At the r2SCAN+rVV10 level, the AcNiGe (001) surface [P4/nmm] (non-spin-polarized) shows a γ_surf of 0.52 J/m^2. According to a learned potential, on a structure that the potential relaxed and DFT didn't, LiV2Al2C [P-3m1] has a MLIP-relaxed volume (no DFT relaxation) of 13.56 Å³ per atom, a ΔE_f with both energy and relaxation from an ML potential instead of DFT of -0.327 eV atom⁻¹ and a MLIP energy above competing phases (MLIP-relaxed structure, no DFT relaxation) of 103 meV/atom. According to r²SCAN, K4NaAlS4 [I222] has a net spin moment of 0.00 μ_B/atom. According to r²SCAN, CaAcNi4 [P6_3mc] has a volume per atom of 16.5 Å³ per atom. At the r²SCAN level, LiSiS [P-3m1] shows a calculated E_g of 1.07 eV. According to our DFT code (PBEsol), ZrO2: monoclinic ZrO2 with 1 C and 2 Si added, and 2 Zr removed, structure 1f9470 has a net change in energy since the start of -0.24 eV. At the r²SCAN level, RbBeBO3 [P-6] shows a volume per atom of 13.9 Å³ per atom. At the r2SCAN solubility by mass action in a pair-diffusion simulation level, 29 nm of Si with 5×10²⁰ cm⁻³ P on 3×10¹⁷ cm⁻³ Ga, after 0.0033 s at 1250 °C shows a N_active at the surface of 32.3 10¹⁹ cm⁻³. According to r2SCAN+rVV10, SiO2 [C2/m] has an enthalpy of formation of -3.01 eV atom⁻¹. In the lab, SiO2 (amorphous, glass) shows a formation enthalpy of -903.49 kJ/mol. According to HSE06, fluorite-type SrCl2 [Fm-3m] has a calculated direct band gap of 6.82 eV. Measurements on it find a band gap of 7.5 eV (Cl K and L2). According to VASP (PBEsol), germanium alloyed with 50% silicon and grown at 475 °C with 10^17.1 gallium atoms per cubic centimeter (remark: an upper limit) has a log₁₀ of the concentration of compensating charges in cm⁻³ of 12. At the r²SCAN level, Tm2S3 [Pnma] shows a volume per atom of 20.6 Å³ per atom. In experiments on Tm2S3 (R-3c), the volume is 24.11 Å³/atom (diffraction).